According to GGA-PBEsol, the Mg1 Zr8 (221) surface [Cmcm] has a surface energy per unit area of 1.7 J m⁻². According to r²SCAN, Hf1 O1 Zr3 [R-3] has a V/N of 19 Å³/atom. Experiment gives MnTe (P63mc) an ionisation energy of 5 eV (film, UPS work function plus XPS valence-band maximum). At the r²SCAN level, the (100) surface of rock-salt MnTe [Fm-3m] shows a valence band maximum below the vacuum level of 4.6 eV. When La4Ti3O12 (R-3) is measured, the band gap is 3.9 eV (powder, diffuse reflectance). At the r2SCAN0 level, La4Ti3O12 [R-3] shows a calculated minimum direct energy gap of 5.73 eV, a density of 6.42 g cm⁻³ and an energy above the convex hull of competing phases of 7 meV/atom.